Simulation summary

Task: estimate the RPBE result for theta-TaN (P-6m2).
Answer: electronic DOS in a window of about ±0.2 eV centered on the Fermi energy 0.034 states/eV per atom

Q: What does LDA+SOC give for zinc-blende CdSe (No. 216)?
A: The average volume per atom is 27.4 Å^3/atom.
Experiment gives CdSe (P63mc) a volume of 28.05 Å³/atom (diffraction).

Task: estimate the MACE-MPA-0 (machine-learned potential) result for gamma-TiAl (P4/mmm) (at 5 GPa).
Answer: average volume per atom 15.6 Å^3/atom

Task: estimate the PBEsol result for zinc-blende AlAs (No. 216) (at 2 GPa).
Answer: lattice thermal conductivity (κxx + κyy + κzz)/3 at 300 K 75.12 W m-1 K-1 and isotopically pure lattice thermal conductivity κ_pure at 300 K, averaged over x, y and z 75.12 W m-1 K-1
In the lab, AlAs (F-43m) at ambient pressure shows a thermal conductivity of 91 W/(m K) (300 K, handbook value).

Q: What does LDA give for tetragonal TaNbC2 (No. 123)?
A: The formation energy is -0.68 eV/atom.

Q: What does PBEsol give for wurtzite BeO (No. 186) (at 20 GPa)?
A: The Hill shear modulus is 167.3 GPa, the modulus of elasticity (Hill average) is 421.4 GPa, the c11 is 529.7 GPa, the c12 is 196.1 GPa and the c13 is 147.6 GPa.
Experiment gives BeO (P63mc) a C13 of 88.5 GPa (at room temperature, on a single crystal). Experiment gives BeO (P63mc) at ambient pressure a shear modulus of 161.8 GPa (polycrystal, 298 K) and a Young's modulus of 310 GPa (ceramic). Experiment gives BeO (wurtzite, P63mc) at ambient pressure a C11 of 460.6 GPa (single crystal, 298 K, adiabatic) and a C12 of 126.5 GPa (298 K, ultrasonic).

Task: estimate the r2SCAN result for trigonal PbGaGeH (No. 156).
Answer: electronic DOS in a window of about ±0.2 eV centered on the Fermi energy 0.160 states/eV per atom and ⟨vF⟩ 5.753 10⁵ m/s

Task: estimate the RPBE result for BN (F-43m) (at 6 GPa).
Answer: mh* (harmonic average over directions) 0.532 mₑ

Task: estimate the WC result for hcp Mg.
Answer: electronic DOS in a window of about ±0.2 eV centered on the Fermi energy 0.375 states/eV per atom and ⟨vF⟩ 10.36 10⁵ m/s

Task: estimate the PBEsol result for trigonal CaBGeH (No. 156).
Answer: average volume per atom 13.0 Å^3/atom

Task: estimate the LDA result for rock-salt ScSb (No. 225).
Answer: average volume per atom 23.6 Å^3/atom
In the lab, it shows a volume of 24.87 Å³/atom (diffraction).

Task: estimate the GW (G₀W₀@PBE) result for cubic Cu2O (No. 224).
Answer: calculated lowest direct bandgap 1.250 eV
When it is measured, the band gap is 2.17 eV (cubic, 298 K).

Q: What does GW (G₀W₀@PBEsol) give for Al4AsP3 (P-43m)?
A: The calculated Eg is 1.87 eV.

Task: estimate the PBEsol result for tetragonal MgZn2S3 (No. 119).
Answer: crystal density 3.427 g/cm^3, average nearest-neighbor distance 2.347 Å, lattice parameter a 3.849 Å, unit-cell edge length c 16.43 Å and average distance from the Mg site to its 4 nearest neighbors 2.426 Å

Task: estimate the PBE result for SrCaW2O8 (I-4).
Answer: effective mass of electrons 3.06 mₑ

Q: What does PBE give for TaVN2 (P-6m2)?
A: The electronic DOS in a window of about ±0.2 eV centered on the Fermi energy is 0.320 states/eV per atom and the ⟨vF⟩ is 2.881 10⁵ m/s.